Simulation summary

With PBEsol, we obtain for a 2D slab of Ga1 In1 S1 Se1 an average nearest-neighbor distance ⟨dNN⟩ of 2.466 angstrom, a height difference Δz between the highest and lowest atoms of 5.186 angstrom, a cell length a of 3.782 angstrom, a cell parameter along the b axis of 6.542 angstrom, a mean nearest-neighbour (NN) distance of sulfur for a coordination number of 3 of 2.443 angstrom and a mean nearest-neighbour (NN) distance of selenium for a coordination number of 3 of 2.547 angstrom.

With Stillinger-Weber (force field), we obtain for Hg2ZnTe3 [Imm2] a cell volume per atom of 31.8 A^3/atom.

Calculations on the (11-20) facet of Hg1 Mg1 Se2 [R3m] (8.6 Å film) with r2SCAN yield an E_vac − E_CBM of 4.33 eV.

With PBEsol, we obtain for C(N) (site 4 of 4) in Ge1 N4 Si2 [Cc] (1 in 16) a substitution energy E_sub of 3.16 eV.

With revTPSS, we obtain for neutral Al(Pt) in Al2 Li1 Pt1 [Fm-3m] (32-atom cell, from the pure elements) (remark: doubtful: it includes the strain energy of another functional's geometry) an E_f of 3.25 eV.

Calculations on the (001) surface of C49 TiSi2 [Cmcm] (5.3 Å film) with PBEsol yield a γ_surf of 1.94 J m-2.

With PBEsol, we obtain for Pb(Mo) in Mo1 Pt2 W1 [Pmm2] (1 in 8) a substitution energy E_sub of 2.39 eV.

Calculations on a neutral H interstitial in Sr6AlGaN6 [P-6] (28-atom cell) with r2SCAN yield a largest host-atom relaxation distance of 0.320 angstrom.

Calculations on a neutral Pd vacancy in RuPdSi4 [R-3m] (24-atom cell) with r2SCAN yield a DOS near EF (about ±0.4 eV) of 0.336 states/eV per atom.

Calculations on a 2D slab of Hf1 S1 Se1 [P3m1] (1 layer) with HSE06@PBE yield a calculated electronic band gap of 1.57 eV.

Calculations on C14 Laves phase KAu2 with CHGNet 0.3.0 (machine-learned potential) yield a cell volume per atom of 25.1 A^3/atom. In experiments on it, the volume is 22.34 Å³/atom (diffraction).

With HSE06, we obtain for Cd(In) in a sheet of Ga1 In1 Se2 (1 in 9) (remark: doubtful) a total magnetic moment per cell of 1 μ_B.

With PBEsol, we obtain for the (11-20) facet of As2 In3 Sb1 [P3m1] (4.4 Å film) an E_vac − E_CBM of 3.68 eV.

Calculations on Ge1 Lu1 O7 Sc1 Si1 [P1] with MACE-MPA-0 (machine-learned potential) yield a G_VRH of 59.65 GPa, a polycrystalline Young's modulus (Hill) of 157.4 GPa, a maximum phonon frequency at Γ (simulation cell) of 980.1 cm⁻¹ and a ΔH_mix relative to LuScSi2O7 (C2) and LuScGe2O7 (C2) of 4.659 meV per atom.

With HSEsol, we obtain for a 2D slab of Mo1 S1 Te1 [R3m] (1 layer) a calculated minimum vertical band gap of 2.093 eV.

Calculations on the (100) facet of Ba1 Si1 [Cmcm] (9.9 Å film) with PBE yield an E_vac − EF of 2.56 eV.

Calculations on the (11-20) surface of SnSiGe2 [R3m] (4.2 Å film, hydrogen-capped) with PBE yield an E_vac − E_CBM of 3.22 eV.

Calculations on neutral V(Li) in H4 Li2 Pt1 [I4/mmm] (28-atom cell, from the pure elements) with SevenNet-0 (machine-learned potential) (remark: doubtful: it relaxed to a cell whose proportions differ from the given one's by over 8%) yield an E_f of 1.54 eV.

With MEAM (force field), we obtain for Co5Ni [P2/m] a G_VRH of 89.45 GPa, a polycrystalline Young's modulus (Hill) of 234.5 GPa, a VRH Poisson's ratio of 0.310, an isotropic aggregate VP of 6.058 km s⁻¹, a transverse sound velocity vt of the polycrystalline aggregate of 3.176 km s⁻¹ and a Debye temperature from elastic constants of 475.1 K.

Calculations on the (010) facet of Ga1 In2 Sb3 [Imm2] (20.7 Å film) with HSE06 yield an E_vac − E_CBM of 4.14 eV.

With r2SCAN, we obtain for Mg10AlIn3 [Cm] (remark: doubtful: it includes the strain energy of another functional's geometry) a formation energy of -0.08 eV atom⁻¹.

With PBEsol, we obtain for In(Ir) in Ir1 O2 [Pa-3] (1 in 8) a DOS near EF (about ±0.4 eV) of 0.586 states/eV per atom.

With PBEsol, we obtain for In1 O3 Y1 [Pm] an average electron effective mass of 0.31 m₀.

Calculations on Ni3 Sb2 Sn2 [C2/m] with PBEsol yield a formation energy of -0.26 eV atom⁻¹.

With PBEsol, we obtain for Cd1 Eu1 In1 Sb2 [P3m1] a net magnetization of 1.38 Bohr magnetons per atom.

Calculations on Ca4GeN4 [P21/c] with PBEsol yield a formation energy of -0.93 eV atom⁻¹.

Calculations on the (001) facet of alpha-Fe (21.3 Å film) with EAM (force field) yield a γ_surf of 2.46 J m-2. Experiment gives Fe (Im-3m) a mean surface energy of 2.1 J/m² (generally measured just below the melting point).

With LDA, we obtain for the (100) surface of Ga3Al2P2As3 [Imm2] (6.0 Å film) an E_vac − E_CBM of 5.04 eV.

With PBEsol, we obtain for rock-salt ZrN [Fm-3m] a cell length a of 4.555 angstrom. As measured, ZrN (Fm-3m) has a = 4.57 Å (face-centred cubic, powder, X-ray diffraction).

Calculations on the (11-20) surface of Al3PAs2 [P3m1] (5.9 Å film) with PBEsol yield an ionization potential of 5.44 eV.

With LDA, we obtain for the (001) facet of F2 H1 Na3 [C2/m] (19.0 Å film) an ionization potential of 4.66 eV.

Calculations on neutral V(Sn) (site 1 of 4) in S1 Se7 Sn4 [Pm] (24-atom cell, from the pure elements) with LDA yield an E_f of 2.46 eV.